First-principles data

| Formula | Space group | Functional | Result | expt. |
|---|---|---|---|---|
| YLuO3 | P3m1 | MACE-MPA-0 (machine-learned potential) | shear modulus (Hill average) 49.01 GPa; Young's modulus (Hill average) 133.0 GPa; elastic constant C11 263.8 GPa; elastic constant C12 148.3 GPa; elastic constant C13 104.1 GPa; elastic constant C33 191.9 GPa | - |
| Ni-Co-Pd compound Ni2CoPd | P4/mmm | EAM (force field) | shear modulus (Hill average) 55.66 GPa; Young's modulus (Hill average) 149.3 GPa; elastic constant C11 254.8 GPa; elastic constant C12 85.76 GPa; elastic constant C13 136.8 GPa; elastic constant C33 181.7 GPa | - |
| AlN (aluminum nitride) | - | DFT-PBEsol | shear modulus (Hill average) 119.1 GPa; Young's modulus (Hill average) 298.2 GPa; elastic constant C11 378.6 GPa; elastic constant C12 136.4 GPa; elastic constant C13 106.7 GPa | shear modulus = 130 GPa (polycrystal, ultrasonic), Young's modulus = 320 GPa (295 K, ultrasonic pulse-echo overlap), C11 = 410 GPa (wurtzite, 300 K), C12 = 140 GPa (wurtzite, 300 K), C13 = 99 GPa |
| K-Ag-Al-Sn compound K4AgAlSn2 | C2/m | PET-OMAD-S (machine-learned potential) | shear modulus (Hill average) 8.33 GPa; Young's modulus (Hill average) 21.06 GPa; Poisson's ratio (Hill average) 0.265; longitudinal speed of sound in a polycrystal 2.850 km/s; transverse speed of sound in a polycrystal 1.613 km/s; elastic Debye temperature 164.4 K | - |
| Ti2IrCo5 | Amm2 | MACE-MPA-0 (machine-learned potential) | shear modulus (Hill average) 71.76 GPa; Young's modulus (Hill average) 190.9 GPa; Poisson's ratio (Hill average) 0.330; longitudinal speed of sound in a polycrystal 5.361 km/s; transverse speed of sound in a polycrystal 2.700 km/s; elastic Debye temperature 390.6 K | - |
| ScGaO3 (scandium gallium oxide) | C2/m | DFT-PBEsol | shear modulus (Hill average) 65.14 GPa; Young's modulus (Hill average) 171.2 GPa | - |
| CsCl-type VMn | - | CHGNet 0.3.0 (machine-learned potential) | shear modulus (Hill average) 32.71 GPa; Young's modulus (Hill average) 92.88 GPa; elastic constant C11 242.7 GPa; elastic constant C12 167.5 GPa; elastic constant C44 29.81 GPa; Poisson's ratio (Hill average) 0.420 | - |
| Hf2Ta5N7 (hafnium tantalum nitride) | C2/m | PET-OMAD-S (machine-learned potential) | shear modulus (Hill average) 125.0 GPa; Young's modulus (Hill average) 327.8 GPa | - |
| Ca3Zn2O5 (calcium zinc oxide) | R-3m | rigid-ion Morse (force field) | shear modulus (Hill average) 57.02 GPa; Young's modulus (Hill average) 149.9 GPa; elastic constant C11 185.8 GPa; elastic constant C12 113.3 GPa; elastic constant C13 93.66 GPa; elastic constant C33 244.9 GPa | - |
| Hf8N5 (hafnium nitride) | P-4m2 | PET-OMat-S (machine-learned potential) | shear modulus (Hill average) 96.35 GPa; Young's modulus (Hill average) 248.3 GPa; elastic constant C11 361.4 GPa; elastic constant C12 135.5 GPa; elastic constant C13 119.6 GPa; elastic constant C33 298.6 GPa | - |
| Zr-Pt-Sn compound ZrPtSn | F-43m | MS2 | shear modulus (Hill average) 72.07 GPa; Young's modulus (Hill average) 186.6 GPa; elastic constant C11 236.5 GPa; elastic constant C12 108.6 GPa; elastic constant C44 78.05 GPa | - |
| InGaAlAs3 (indium gallium aluminum arsenide) | P3m1 | PET-MAD-S 1.6+D3(BJ) (machine-learned potential) | shear modulus (Hill average) 33.51 GPa; Young's modulus (Hill average) 85.52 GPa; elastic constant C11 113.5 GPa; elastic constant C12 40.01 GPa; elastic constant C13 34.61 GPa; elastic constant C33 127.1 GPa | - |